DFT results

Crystal  Symmetry  Case  Functional  Remark  Result  observed
BaO₅Ti₂  Pnma  (100) biaxial strain, ε_∥ = +1.5%, ε_⊥ = 0  B3PW91  -  theoretical band-gap energy 4.70 eV  unstrained BaO5Ti2 (C2): band gap = 3.4 eV (single crystal, optical absorption edge)
Bi₄S₄Si  Cc  -  DFT-r2SCAN  -  average volume per atom 29.4 Å^3/atom  -
As₂NbSn₂Ti  P4mm  -  DFT-PBEsol  -  incompressibility 115 GPa  -
La₂MgTe₄  R3̄m  -  optPBE-vdW  -  lowest zone-centre optic mode frequency (negative when imaginary) 25.76 1/cm  -
ordered In₀.₂Ga₀.₈Sb  Cm  -  DFT-HSE06  -  ⟨d⟩ from the Sb site to its 4 NNs 2.696 Å  -
SbZr₅  Cmmm  -  DFT-r2SCAN  -  E_f -0.30 eV atom⁻¹  -
Al4SnGeTe2  I-4  -  DFT-r2SCAN  -  m_e* 0.22 m0  -
GeNbO₄  Cmmm  +2% isotropic strain within the (001) plane  PET-OMAD-S (machine-learned potential)  -  E_strain 10.73 meV/atom; mean biaxial stress (tension positive) 7.758 GPa  -
InAlS3  R3c  -  GW (G0W0 from PBE)  -  theoretical band-gap energy 2.57 eV  -
MnNi₈PdPt₂  Amm2  -  DFT-HSE06  doubtful: it includes the strain energy of another functional's geometry  E_f -0.29 eV atom⁻¹  -
Bi5CN4  I4/m  -  PET-OMAD-S (machine-learned potential)  -  average volume per atom 17.2 Å^3/atom  -
Ba₂Cl₂O₂Zn  C2/m  -  DFT-PBEsol  -  E_f -2.30 eV atom⁻¹  -
Ti3W3CN5  P3m1  -  DFT-HSE06  -  theoretical band-gap energy 0.00 eV  -
Bi2Te3-type In₂Te₃  -  -  HISS+SOC  -  N(E) within ~0.2 eV of E_F 0.180 states/eV per atom  -
AlCuMg₂S₄  I4̄2m  -  mTASK  -  theoretical E_g^dir 3.601 eV  -
CGa₂Nb₆  I4/mmm  -  PET-OMat-S (machine-learned potential)  -  average volume per atom 16.6 Å^3/atom  -
Ag₃AuIn₈  Ibam  -  DFT-HSE06  -  theoretical band-gap energy 0.00 eV  -
Au2CuSn  P4/mmm  -  DFT-HSE06  -  average volume per atom 17.7 Å^3/atom  -
Ti2Ag  I4/mmm  -  DFT-r2SCAN  -  average volume per atom 17.1 Å^3/atom  -
SbSeI  Pnma  -  r2SCAN+D3(BJ)  -  longest center-to-vertex distance in the Se coordination polyhedron 2.806 Å  -
IS₄Ti₂Y  P4/mmm  -  LAK  -  N(E) within ~0.2 eV of E_F 0.546 states/eV per atom  -
CdLi₂S₂Se₂Si  Fmm2  -  DFT-PBEsol  without LO-TO splitting  highest-frequency Γ mode without LO–TO splitting 489 1/cm  -
Ge₂PbSi₅  Pmm2  -  PET-OMAD-S (machine-learned potential)  without LO-TO splitting  highest-frequency Γ mode without LO–TO splitting 453 1/cm  -
Al₂BInSb₄  P4̄m2  -  DFT-HSE06  -  theoretical band-gap energy 0.45 eV  -